According to DFT (PBE), Co₂O₄Ru [Imma] has a lattice constant a of 5.557 Å, a lattice constant b of 5.957 Å, a lattice constant c of 8.626 Å, a density of 6.581 g/cm³ and a mean distance to the nearest neighbour of 1.953 Å. At the DFT (PBEsol) level, Cu₃In₅ [Pm] shows a lattice constant a of 5.895 Å, a lattice constant b of 3.330 Å, a lattice constant c of 8.157 Å, a density of 8.044 g/cm³, a mean distance to the nearest neighbour of 2.628 Å and a β of the conventional cell of 99.62 °. According to DFT (PBE), Au₂BiS₄Sb [Cc] has a lattice constant a of 18.83 Å, a lattice constant b of 4.214 Å, a lattice constant c of 14.26 Å, a density of 5.210 g/cm³, a mean distance to the nearest neighbour of 2.395 Å and a β of the conventional cell of 106.0 °. According to DFT (PBEsol), Ca₂O₆RuTa [P4/mmm] (P = 12 GPa) has a lattice constant a of 3.873 Å, a lattice constant c of 7.712 Å, a density of 6.576 g/cm³, a mean distance to the nearest neighbour of 2.050 Å and a mean distance from the Ru site to its 6 nearest neighbours of 1.938 Å. According to DFT (PBE), zinc-blende GaSb [F-43m] has a lattice constant a of 6.217 Å, a density of 5.294 g/cm³ and a mean distance to the nearest neighbour of 2.692 Å. Experiment gives GaSb (F-43m) a = 6.09 Å (single crystal, 300 K) and a density of 5.61 g/cm³ (cubic). According to DFT (PBEsol), ordered Sn₀.₂Si₀.₈C [I4̄m2] (P = 15 GPa) has a lattice constant a of 3.102 Å, a lattice constant c of 22.05 Å, a density of 4.558 g/cm³, a mean distance to the nearest neighbour of 1.881 Å, a shortest distance from Si to its first shell of neighbours of 1.849 Å and a longest distance from Si to its first shell of neighbours of 1.869 Å. At the DFT (PBE) level, PbSn [F4̄3m] shows a lattice constant a of 6.864 Å, a density of 6.694 g/cm³ and a mean distance to the nearest neighbour of 2.972 Å. According to DFT (PBEsol), AlB2-type ErSi₂ has a lattice constant a of 4.025 Å, a lattice constant c of 3.803 Å, a density of 6.953 g/cm³, a mean distance to the nearest neighbour of 2.550 Å, a shortest distance from Si to its first shell of neighbours of 2.324 Å and a longest distance from Si to its first shell of neighbours of 2.324 Å. Experiment gives it a = 3.78 Å (hexagonal) and a density of 7.31 g/cm³ (X-ray density). According to DFT (PBE), CaFe2S4 [I41/amd] has a lattice constant a of 6.805 Å, a lattice constant c of 11.19 Å, a density of 3.590 g/cm³, a mean distance to the nearest neighbour of 2.379 Å, a shortest distance from S to its first shell of neighbours of 2.339 Å and a longest distance from S to its first shell of neighbours of 2.355 Å. At the DFT (PBE) level, AgAu [R3̄m] shows a lattice constant a of 2.932 Å, a lattice constant c of 14.38 Å, a density of 14.19 g/cm³ and a mean distance to the nearest neighbour of 2.932 Å. At the DFT (PBEsol) level, InPd [Pm3̄m] (P = 5 GPa) shows a lattice constant a of 3.213 Å, a density of 11.07 g/cm³, a mean distance to the nearest neighbour of 2.783 Å, a shortest distance from In to its first shell of neighbours of 2.783 Å, a longest distance from In to its first shell of neighbours of 2.783 Å and a change in volume of -3.265 %. Measurements on InPd (B2, Pm-3m) at ambient pressure find a = 3.249 Å. According to r2SCAN meta-GGA, BN₂Na₃ [P2₁/c] (biaxial ε∥ = -0.8%, (100) plane) has a lattice constant a of 5.691 Å, a lattice constant b of 7.822 Å, a lattice constant c of 7.750 Å, a density of 2.222 g/cm³, a mean distance to the nearest neighbour of 1.888 Å and a shortest distance from N to its first shell of neighbours of 1.346 Å. As measured, BN2Na3 (P21/c) has a = 5.724, b = 7.944, c = 7.893 Å (X-ray powder diffraction, on the paper's own axes). As measured, unstrained BN2Na3 (monoclinic, P21/c) has a density of 2.1 g/cm³.